First-principles data

crystal & symmetry & case & functional & remark & result & lab value \\
\hline
monoclinic HfTi$_{2}$VO$_{8}$ & Pm & +1.6% axial strain in the [100] direction & DFT (PBEsol) & - & magnetic moment per atom 0.08 μ_B/atom & - \\
Cu3TeS3Cl & R3m & -1.6% biaxial strain in the (0001) plane & SevenNet-0 (machine-learned potential) & - & V/N 20.0 Å³ per atom & unstrained Cu3TeS3Cl (R3m): volume 20.34 Å³/atom (293 K, diffraction) \\
rhombohedral ordered HgS$_{0.5}$Te$_{0.5}$ & R3m & keeping the Cd$_{2}$STe lattice & PBEsol+D3 & - & calculated energy band gap 0.00 eV & - \\
NaYAsBr & P4/mmm & -3% biaxial strain in the (001) plane, other dimensions held & CHGNet 0.3.0 (machine-learned potential) & - & ΔE vs. the undeformed cell 19.59 meV atom⁻¹; average in-plane normal stress (+ tensile, − compressive) -4.528 GPa & - \\
SnSiO4 & C2/c & - & DFT (PBEsol) & - & ⟨d$_{NN}$⟩ (Sn site, 4-fold coordination) 1.920 Å & - \\
monoclinic Fe$_{3}$NiBi$_{8}$O$_{16}$ & C2 & - & PBE+U & - & unit-cell edge length a 12.16 Å; unit-cell parameter b 12.16 Å; lattice constant c 6.322 Å; β (conventional cell) 95.00 deg & - \\
fluorite-type chromium dioxide & Fm$\bar{3}$m & - & HSEsol & - & magnetic moment per atom 0.67 μ_B/atom & CrO2 (P42/mnm): saturation moment per atom 0.677 μB (0 K) \\
rhombohedral ScBi$_{2}$FeO$_{6}$ & R3 & +1.5% axial strain in the [0001] direction & PET-OMat-S (machine-learned potential) & not the ground state; without LO-TO splitting & highest optical phonon frequency at Γ 626 cm^-1 & - \\